orthorhombic CsBi₃Se₅ (space group Pnma, orthorhombic) by PBE0 → calculated band gap 2.04 eV
K2Ce(PO4)2 (space group I41/amd) by RPBE → calculated band gap 1.34 eV; vs measured: K2Ce(PO4)2 (P21/c): band gap = 2.46 eV (optical absorption)
orthorhombic BiO(IO₃) (space group Pca2₁, orthorhombic), on the r2SCAN+rVV10 structure by QSGW → calculated band gap 4.79 eV; vs measured: optical gap = 3.2 eV (powder, indirect, hydrothermal 24 h, 30 nm crystallites, diffuse reflectance Tauc plot)
frohbergite (FeTe₂) by DFT-r2SCAN → calculated band gap 0.00 eV; vs measured: band gap = 0.92 eV (thermal gap)